## intermetallic CaAgZn(31-2) slab [No. 12]
r2SCAN meta-GGA results
surface formation energy: 0.8 J/m²

## bismuth manganese palladium oxide (Bi<sub>2</sub>MnPdO<sub>6</sub>) [No. 15]
r²SCAN+U results
remark: without scattering by spins
κ<sub>ph</sub>,a (300 K, r2SCAN+U BTE): 2.76 W/m·K
lattice thermal conductivity along the b axis at 300 K (BTE, r2SCAN+U): 2.49 W/m·K
r²SCAN+U Boltzmann transport lattice thermal conductivity κ<sub>lat</sub> along [001] at 300 K: 2.93 W/m·K
r2SCAN+U Boltzmann-transport lattice thermal conductivity κ<sub>l</sub> along the highest-κ direction at 300 K: 2.93 W/m·K
average lattice thermal conductivity of the isotopically pure crystal at 300 K (BTE, r2SCAN+U): 2.73 W/m·K

## ferrous dititanate [No. 63]
Boltzmann equation in r²SCAN results
wave-like tunneling fraction of the lattice thermal conductivity at 300 K from the Boltzmann transport equation with r2SCAN: 9.70 %
mean fractional phonon linewidth ⟨Γ/ω⟩ at T = 300 K from r²SCAN: 3.4 %

## ZrAsS [No. 71]
r²SCAN+rVV10 results
density ρ: 5.73 g cm⁻³
signed distance to the hull of all other phases (positive above): -54 meV atom⁻¹
cohesive energy E<sub>c</sub>: 5.49 eV/atom
electronic density of states at the Fermi level N(E<sub>F</sub>): 0.19 per eV per atom

## potassium palladium fluoride (K<sub>2</sub>PdF<sub>5</sub>) [No. 123]
r2SCAN meta-GGA results
largest local moment: 0.40 μ_B
spontaneous magnetization: 0.00 T
ferromagnetic stabilization energy relative to the lowest competing magnetic order: -56 meV per magnetic atom

## chalcopyrite BeSiAs<sub>2</sub>
HSE06 hybrid DFT results
calculated bandgap energy: 1.6 eV

## SrPt3As [P4mm]
r2SCAN meta-GGA results
enthalpy of formation: -0.8 eV/atom

## intermetallic Pr<sub>2</sub>Tb<sub>3</sub>Ga<sub>4</sub> [No. 14]
r²SCAN+rVV10 results
average interband ε<sub>2</sub> from 800 to 2500 nm: 39.9
mean absorption cross section per unit volume of a small sphere in water at wavelengths from 700 to 1350 nm: 5.4 μm² per μm³
mean absorption cross section per unit volume of a small sphere in water at wavelengths from 400 to 700 nm: 22.7 μm² per μm³

## silver zinc gallium sulfide (AgZn<sub>2</sub>GaS<sub>4</sub>) [No. 121], (102) surface plane
r2SCAN meta-GGA results
ionisation energy: 6.0 eV

## zirconium niobium carbide (ZrNbC<sub>2</sub>) [No. 166]
anisotropic Eliashberg theory in r²SCAN results
anisotropic Migdal–Eliashberg critical temperature T<sub>c</sub> (r²SCAN, SOC-corrected where applicable): 6.9 K

## Cd4BeTe5 [I-4]
HSEsol results
remark: without LO-TO splitting
highest Γ-point phonon frequency: 431 cm-1

## copper titanium oxide (Cu<sub>3</sub>Ti<sub>4</sub>O<sub>12</sub>) [No. 71]
r²SCAN+U results
density ρ: 4.84 g cm⁻³
signed distance to the hull of all other phases (positive above): 78 meV atom⁻¹

## yttrium copper selenide (YCu<sub>3</sub>Se<sub>3</sub>) [No. 148]
HSE06 hybrid DFT results
enthalpy of formation: -1.0 eV/atom

## CuAl<sub>3</sub>As<sub>2</sub>Se<sub>2</sub> [No. 115]
r2SCAN meta-GGA results
κ<sub>L</sub> along a at 300 K (BTE, r2SCAN): 12.56 W/m·K
κ<sub>L</sub> along b at 300 K (r2SCAN, phonon BTE): 12.56 W/m·K
c-axis lattice thermal conductivity at 300 K from the Boltzmann transport equation with r2SCAN: 5.92 W/m·K
phonon mean free path at 50% cumulative lattice thermal conductivity at 300 K (BTE, r2SCAN): 93.9 nm
mean κ<sub>lat</sub> at 300 K with no phonon–isotope scattering (r2SCAN phonon BTE): 10.49 W/m·K
r2SCAN BTE 4ph share of heat-carrying phonon scattering at T = 300 K: 14.9 %

## forsterite (Mg2SiO4) [Pnma]
r2SCAN meta-GGA results
r²SCAN fraction of the positive part of CTE(300 K) compensated by modes with γ<sub>i</sub> < 0: 0.00 %
direction-averaged CLTE at 300 K (full QHA with r2SCAN): 9.4 ×10⁻⁶ K⁻¹
mean linear CTE (300–1000 K) mismatch with 5 × 10⁻⁶/K (r2SCAN): 6.05 ×10⁻⁶ K⁻¹
lab value: linear thermal expansion coefficient 10.6 10⁻⁶/K (forsterite, ceramic, 293 to 1273 K)

## Bi3SbTe2 [C2/c]
r²SCAN+rVV10 results
density ρ: 8.52 g cm⁻³
signed distance to the hull of all other phases (positive above): 105 meV atom⁻¹
cohesive energy E<sub>c</sub>: 2.63 eV/atom
electronic density of states at the Fermi level N(E<sub>F</sub>): 0.65 per eV per atom

## BeCdGe2As4 [I-42m]
r²SCAN+rVV10 results
remark: without scattering by electrons
κ<sub>L</sub> along a at 300 K (BTE, r2SCAN): 17.55 W/m·K
κ<sub>L</sub> along b at 300 K (r2SCAN, phonon BTE): 17.55 W/m·K
c-axis lattice thermal conductivity at 300 K from the Boltzmann transport equation with r2SCAN: 12.64 W/m·K
mean κ<sub>lat</sub> at 300 K with no phonon–isotope scattering (r2SCAN phonon BTE): 16.49 W/m·K
lattice thermal conductivity along the most conductive direction at 300 K (BTE, r2SCAN): 17.55 W/m·K

## intermetallic ScMg<sub>2</sub>Zn [No. 216]
r2SCAN meta-GGA results
shear modulus G: 37 GPa
tensile modulus: 92 GPa

## Y2MgSe4 [Fd-3m]
r²SCAN's bands fitted to HSE06's (with spin-orbit coupling) results
band-gap energy of the bands employed, from HSE06 with spin-orbit coupling (SOC): 2.04 eV

## strontium tellurite [No. 14]
HSE06 hybrid DFT results
aa component of the lattice thermal conductivity tensor at 300 K (phonon Boltzmann equation, DFT-HSE06): 1.25 W/m·K
lattice thermal conductivity along the b axis at 300 K from the Boltzmann transport equation with HSE06: 1.82 W/m·K
phonon thermal conductivity along c at 300 K from Boltzmann transport calculations with the HSE06 hybrid functional: 1.64 W/m·K
Λ<sub>50</sub> at 300 K (phonon BTE, HSE06): 13.7 nm
directionally averaged lattice thermal conductivity κ<sub>L</sub> of the isotopically pure crystal at 300 K from the HSE06 phonon BTE: 1.58 W/m·K
HSE06-BTE ratio of four-phonon to total scattering for heat-conducting modes at T = 300 K: 12.6 %

## BaSiP2 [I-42d], (110) surface
r2SCAN meta-GGA results
ionisation energy: 4.2 eV

## cesium telluride (Cs<sub>2</sub>Te<sub>3</sub>) [No. 36]
r²SCAN+rVV10, for one domain at 0 K results
magnitude of d<sub>33</sub> along [001]: 12.4 pC/N

## spinel zinc indate [No. 227], element: Zn
r²SCAN, harmonic results
r2SCAN frequency of the lowest optical mode at Γ (negative values denote imaginary frequencies): 80 cm-1
highest optical phonon frequency at the Gamma point calculated with r2SCAN without LO/TO splitting: 596 cm-1
minimum r2SCAN phonon frequency at cell-doubling zone-boundary points (negative if imaginary): 72 cm-1
r2SCAN most negative phonon frequency (0 if no imaginary modes): 0 cm-1
maximum phonon frequency (r2SCAN): 596 cm-1
mean phonon wavenumber at the r²SCAN level: 320 cm-1

## yttrium boride (Y<sub>2</sub>B<sub>3</sub>) [No. 63]
r2SCAN meta-GGA results
enthalpy of formation: -0.5 eV/atom

## silver antimony disulfide [No. 62]
HSE06+D3 results
calculated smallest direct gap: 2.18 eV
density ρ: 5.50 g cm⁻³
signed distance to the hull of all other phases (positive above): 11 meV atom⁻¹
lab value: AgSbS2 (miargyrite, C2/c): density 5.25 g/cm³; AgSbS2 (miargyrite, monoclinic, Cc): band gap 1.72 eV (powder, diffuse reflectance spectroscopy)

## TlBH4 [P42/nmc]
r²SCAN0 results
calculated bandgap energy: 5.4 eV

## SrY2O4 [Pnma]
HSE06 hybrid DFT results
calculated smallest direct gap: 5.33 eV
density ρ: 5.36 g cm⁻³
signed distance to the hull of all other phases (positive above): 1 meV atom⁻¹
lab value: band gap 6.1 eV (vacuum-ultraviolet reflectance), density 5.28 g/cm³ (polycrystal, 298 K, 98.8% dense, geometric measurement)

## strontium gallium selenide (SrGa<sub>4</sub>Se<sub>7</sub>) [No. 7]
G₀W₀@r²SCAN (with r²SCAN's spin-orbit coupling added) results
calculated E<sub>g</sub>^dir (G0W0+SOC): 3.01 eV
calculated ΔE<sub>g</sub> (direct minus fundamental, SOC-corrected G0W0): 0.00 eV

## Y2Fe3Al [R-3m], (11-23) surface
r2SCAN meta-GGA results
E<sub>vac</sub> − E<sub>F</sub>: 3.4 eV

## strontium neodymium oxide (SrNd<sub>2</sub>O<sub>4</sub>) [No. 227]
full matrix elements in PBEsol, on HSE06's bands results
full-matrix-element electron mobility: 80 cm²/Vs

## gallium orthoniobate [No. 109]
r²SCAN+U results
shear modulus G: 97 GPa
tensile modulus: 255 GPa

## silver magnesium indium selenide (AgMgInSe<sub>3</sub>) [No. 8], (010) surface plane
r²SCAN+rVV10 results
surface formation energy: 0.5 J/m²